{"formula": "ordered TaW0.5Mo0.5Al6", "sg": "Pmmm, no. 47", "case": "+1.5% shear strain between [001] and [010]", "xc": "PBEsol", "calculated energy gap [eV]": 0.00}
{"formula": "Sr2PbSnO6", "sg": "Fm-3m, no. 225", "xc": "MS2", "calculated energy gap [eV]": 0.21}
{"formula": "SnSSe", "sg": "P3m1, no. 156", "case": "on the lattice of GeSSe", "xc": "PBEsol0", "calculated energy gap [eV]": 1.45, "measured": "SnSSe (alloy, P-3m1): band gap 1.59 eV (nanostructure, diffuse reflectance)"}
{"formula": "ordered In0.5Ga0.5Se0.5Te0.5", "case": "atomically thin sheet", "xc": "PBEsol", "calculated energy gap [eV]": 1.76}
{"formula": "Cd2Zn3Se2Te3", "sg": "R3m", "xc": "HSE06", "calculated energy gap [eV]": 1.03}
{"formula": "CdSiSe2", "sg": "P-6m2", "case": "on the lattice of CdSiS2", "xc": "PBE", "calculated energy gap [eV]": 0.00}
{"formula": "NaAuO", "sg": "Cmme, no. 67", "xc": "PBE+D4", "calculated energy gap [eV]": 1.67}
{"formula": "Zr3S4Se2", "sg": "P-3m1, no. 164", "xc": "LDA", "calculated energy gap [eV]": 0.44}